First-principles data

Within HSE06, Ru_Se (site 1 of 2) in epsilon-InSe (1/16 substitution) (remark: doubtful) is found to have a calculated widest gap near the Fermi level of 1.038 eV. Experimentally, undoped InSe (P-6m2) has a band gap of 1.31 eV (4 K, near-band-edge photoluminescence peak).
RhTiAs(110) [F-43m] (8.2 Å slab) was studied in LDA (remark: doubtful: it includes the strain energy of another functional's geometry), where its surface energy equals 2.05 J/m2.
Within r2SCAN, Hf4AuS8 [I-4m2] is found to have a density of states within about 0.4 eV of the Fermi level of 0.303 states/eV per atom.
Y_Yb in Cu4PdYb [F-43m] (1/4 substitution) was studied in HSE06, where its substitution energy equals -0.93 eV.
Within MACE-MPA-0 (machine-learned potential), Pb_Ga in Ga2Ba3Ge2 [Immm] (1/10 substitution) is found to have a substitution energy of 0.38 eV.
GaAu2BaSi(100) [P4/nmm] (4.5 Å slab) was studied in MACE-MPA-0 (machine-learned potential), where its surface energy equals 0.56 J/m2.
Within MACE-MPA-0 (machine-learned potential), Zn2Ag2Au3(001) [C2/m] (12.6 Å slab) is found to have a surface energy of 0.89 J/m2.
AuRuTi2 [P4/mmm] was studied in r2SCAN+SOC, where its volume equals 15.7 Å³/atom.